1. WMgCa₂O₆ (#146): r2SCAN meta-GGA D_calc 5.47 g/cm^3, energy relative to competing phases 23 meV atom⁻¹, cohesion energy 6.08 eV atom⁻¹
2. RuUGe (#62), no spin: r2SCAN meta-GGA D_calc 12.78 g/cm^3, cohesion energy 5.62 eV atom⁻¹, total DOS at the Fermi energy 1.411 per eV per atom
3. VMnO₄ (#12): r2SCAN+U D_calc 3.95 g/cm^3, energy relative to competing phases 18 meV atom⁻¹
4. Rh₂PtNiO₆ (#146): r2SCAN+U (remark: the magnetic order is undecided) magnetization M 0.00 μ_B/atom
5. KAlTiO4 (P-3): HSE06 hybrid DFT calculated minimum vertical gap between the valence and conduction bands 6.65 eV
6. RhCoSi₂ (#4): r2SCAN+rVV10 magnetization M 0.00 μ_B/atom
7. Co2VO4 (I41/amd): HSE06 hybrid DFT Heyd–Scuseria–Ernzerhof (HSE06) energy gap E_g 1.92 eV
8. TaRbF₆ (#148): r2SCAN meta-GGA D_calc 4.87 g/cm^3, energy relative to competing phases -58 meV atom⁻¹, cohesion energy 5.27 eV atom⁻¹
9. SiO2 (Cmcm): DFT (PBE) formation energy from the elements -2.47 eV atom⁻¹ [experimental value: SiO2 (phase not stated): formation enthalpy -217.7 kcal/mol (298 K, crystalline)]
10. Al₂Fe₄WSi (#123): r2SCAN meta-GGA volume per atom 11.4 Å³/atom
11. CdGe2P2 (P1): r2SCAN meta-GGA formation energy from the elements -0.12 eV atom⁻¹
12. VOF₃ (#14): r2SCAN+rVV10 D_calc 3.25 g/cm^3, energy relative to competing phases -48 meV atom⁻¹, cohesion energy 4.98 eV atom⁻¹ [experimental value: VOF3 (phase not stated): density 2.459 g/cm³ (293 K, pycnometry)]
13. Al₂Y (#227): r2SCAN meta-GGA B_0 86 GPa [experimental value: bulk modulus 80 GPa]
14. GdTaNb3C5 (R3m): r2SCAN meta-GGA volume per atom 12.1 Å³/atom
15. CrSr₂O₄ (#227): r2SCAN+U calculated minimum vertical gap between the valence and conduction bands 1.23 eV [experimental value: CrSr2O4 (I4/mmm): band gap 0.3 eV (film, in-plane optical conductivity)]
16. NbCu₃S₄ (#111): DFT (PBE) D_calc 4.37 g/cm^3, energy relative to competing phases 106 meV atom⁻¹, cohesion energy 4.24 eV atom⁻¹
17. TaTiTe (#129): r2SCAN+rVV10 D_calc 9.32 g/cm^3, energy relative to competing phases 41 meV atom⁻¹, cohesion energy 5.76 eV atom⁻¹, total DOS at the Fermi energy 0.59 per eV per atom
18. Re₅VB₃ (#5), no spin: r2SCAN meta-GGA formation energy from the elements -0.36 eV atom⁻¹
19. ordered CuIn₀.₅Ga₀.₅Te₂ (#82), (101) slab: r2SCAN meta-GGA γ_surf 0.40 J m-2
20. HgPbCl₄ (#88): HSE06+D3 calculated band gap E_g 4.01 eV
21. Al₂CaSiO₆ (#5): DD-r2SCANH DD-r²SCANH E_g(min. direct) − E_g(fundamental) 0.04 eV
22. TlLi₂ (#63): r2SCAN meta-GGA volume per atom 18.9 Å³/atom
23. Ni₅Co (#12): r2SCAN meta-GGA magnetization M 0.92 μ_B/atom
24. SnMgYb (#186): r2SCAN meta-GGA volume per atom 25.4 Å³/atom
25. OsMgO₄ (#109): r2SCAN meta-GGA magnetization M 0.00 μ_B/atom
26. Ru2Ge (Pnma): r2SCAN+rVV10 D_calc 11.16 g/cm^3, energy relative to competing phases 94 meV atom⁻¹, cohesion energy 5.91 eV atom⁻¹, total DOS at the Fermi energy 0.78 per eV per atom
27. Al₂MgS₄ (#82): r2SCAN meta-GGA magnetization M 0.00 μ_B/atom
28. GaNaRb₂P₂ (#72): r2SCAN+rVV10 calculated band gap E_g 1.79 eV
29. CoTaTi (#70): DFT (PBE) volume per atom 15.2 Å³/atom
30. V₂BO₄ (#62): r2SCAN meta-GGA magnetization M 0.01 μ_B/atom
31. Os₃K₂O₈ (#12): r2SCAN+rVV10 formation energy from the elements -1.31 eV atom⁻¹
32. PtSc₃O (#221): DFT (PBE) magnetization M 0.00 μ_B/atom